51R-SiC: calculated and measured properties

Lattice constant c
- lab: 129 Å (51R)
- calculated, r²SCAN: 128.4 Å
- calculated, GGA-PBE: 129.1 Å
- calculated, GGA-PBEsol: 128.4 Å

Volume
- lab: 10.34 Å³/atom (51-layer polytype, diffraction)
- calculated, GGA-PBE: 10.5 Å³/atom
- calculated, GGA-PBEsol: 10.35 Å³/atom
- calculated, r²SCAN: 10.32 Å³/atom
- calculated, non-SCC DFTB (tight binding): 10.54 Å³/atom
- calculated, PET-OMat-S (machine-learned potential): 10.49 Å³/atom
- calculated, EDIP (force field): 10.38 Å³/atom
- calculated, r2SCAN+D4: 10.26 Å³/atom
- calculated, MACE-MPA-0+D3(BJ) (machine-learned potential): 10.35 Å³/atom
- calculated, Tersoff (force field): 10.08 Å³/atom
- calculated, r2SCAN+D3(BJ): 10.23 Å³/atom
- calculated, PET-OMAD-S (machine-learned potential): 10.35 Å³/atom
- calculated, Vashishta (force field): 10.31 Å³/atom
- calculated, MEAM (force field): 10.35 Å³/atom
- calculated, GFN1-xTB (tight binding): 11.29 Å³/atom

Lattice constant a
- lab: 3.08 Å (51R)
- lab: 3.073 Å (51R(1))
- lab: 3.079 Å (51R)
- calculated, GGA-PBE: 3.095 Å
- calculated, GGA-PBEsol: 3.079 Å
- calculated, r²SCAN: 3.078 Å